## rhombohedral BaTiO3 (space group R3m), Si substituting for O, 1 in 21
GAM results
calculated maximum bandgap in the neighbourhood of the Fermi energy: 1.079 eV
calculated energy separation between the highest filled and lowest empty states: 1.079 eV
lab value: undoped BaTiO3 (tetragonal, P4mm): band gap = 3.3 eV

## hR24-tungsten triboride, vanadium substituting for W, x_V = 25%
HSE06 hybrid DFT results
electronic DOS in a window of about ±0.4 eV centered on the Fermi energy: 0.084 states/eV per atom

## orthorhombic InLa₂Ge (space group Amm2), (010) surface, slab thickness = 9.2 Å
HSEsol results
calculated VBM–CBM gap: 0.0 eV

## cubic AlCuPtMn (space group F4̄3m)
mBEEF results
calculated VBM–CBM gap: 0.0 eV

## rhombohedral ZnMn₂C (space group R3̄m), (112̄0) surface, slab thickness = 4.2 Å
HISS results
calculated VBM–CBM gap: 0.0 eV

## hexagonal Y₅Ge₃ (space group P6₃/mcm), neutral Y self-interstitial, 32-atom simulation cell
r2SCAN meta-GGA results
max. displacement of host atoms: 0.981 Å

## L12 TiPt3 (space group Pm-3m), Ge substituting for Pt, 1 in 24
r2SCAN meta-GGA results
substitutional energy: 2.1 eV

## tetragonal Au₂Ba (space group I4₁/amd), (110) surface, slab thickness = 4.7 Å
DFT (PBEsol) results
remark: doubtful: the k-mesh, or the interpolation on it, may be too coarse
electronic DOS in a window of about ±0.2 eV centered on the Fermi energy: 0.250 states/eV per atom

## orthorhombic La₂Sb (space group Pnma)
r²SCAN+SOC results
remark: doubtful: it includes the strain energy of another functional's geometry
formation enthalpy: -1.0 eV per atom
lab value: La2Sb (I4/mmm): formation enthalpy = -293.8 kJ/mol (300 K, direct-reaction isoperibol calorimetry)

## Sc3RhCo2 (space group P4/mmm), (101) surface, 11.8 Å film
N12 results
magnetic moment per atom: 0.2 Bohr magnetons per atom

## Zn₂Cd₃MgS₆, film with its surfaces parallel to the (101̄0) planes, ~12 Å thick ({11-20} of the parent hexagonal lattice), outermost S replaced by Se
HSE06 hybrid DFT results
electron affinity: 3.6 eV

## monoclinic potassium tetrafluoropalladate(II) (space group C2/m), (110) surface, slab thickness = 10.0 Å
r2SCAN meta-GGA results
E_surf: 0.3 J/m^2

## tetragonal tungsten trioxide (space group P4/nmm), Lu substituting for W, 1 of 8 replaced
r2SCAN meta-GGA results
cell spin magnetic moment: 3 μ_B
maximum local spin moment: 1.171 μ_B

## ZrTeS4 (space group P2/m), sheet, 3 layers
HISS+SOC results
calculated direct band gap: 1.761 eV
orientationally averaged effective hole mass (harmonic average): 0.175 m₀

## Sr2Mn3As2O2 (space group I4/mmm)
DFT (PBEsol) results
cell volume per atom: 16 Å³ per atom

## PtGeTe (space group Pca21), (010) surface, 6.3 Å film
DFT (PBEsol) results
E_surf: 0.6 J/m^2